DFT results

Experimentally, AgCl (Fm-3m) has a volume of 21.33 Å³/atom (diffraction). Within DFT (LDA), AgCl (silver(I) chloride) in No. 186 is found to have a volume per atom of 24.0 A^3/atom.

Within rSCAN, YScN2 in P4/mmm (remark: doubtful) is found to have an average electron effective mass of 0.23 m_0.

A 2D sheet of Zr2Se3Te was studied in DFT (PBE) (remark: doubtful), where its average electron effective mass equals 0.76 m_0.

indium aluminum oxide (In3AlO6) in No. 146 (+0.8% (0001) biaxial strain) was studied in DFT (LDA), where its calculated smallest direct gap equals 1.957 eV.

Within DFT (r2SCAN), inverse spinel magnesium gallium oxide in No. 74 (uniaxially strained by -0.8% along [010]) is found to have a calculated band gap of 3.48 eV.

Within SevenNet-0 (machine-learned potential), perovskite caesium cadmium fluoride (+2% (001) biaxial strain) is found to have a volume per atom of 19.6 A^3/atom.

SnSi3C2Ge2 in No. 25 (-2.4% (100) biaxial strain) was studied in PET-MAD-S 1.6 (machine-learned potential) (remark: doubtful: it relaxed to a cell whose proportions differ from the given one's by over 8%), where its volume per atom equals 16.0 A^3/atom.

lanthanum ruthenium scandium oxide (La2RuScO6) in No. 123 (external pressure of 3 GPa) was studied in DFT (PBE) (remark: doubtful), where its largest single-site spin moment (m_max) equals 0.529 Bohr magnetons.